DFT results

Crystal  Symmetry  Theory  Formation energy from the elements [eV per atom]  experimental value
Ag1 Ca1  Cmcm  PBE+D3(BJ)  -0.28  formation enthalpy = -56 kJ/mol, or -0.2902 eV/atom (alpha-TlI type, solution calorimetry)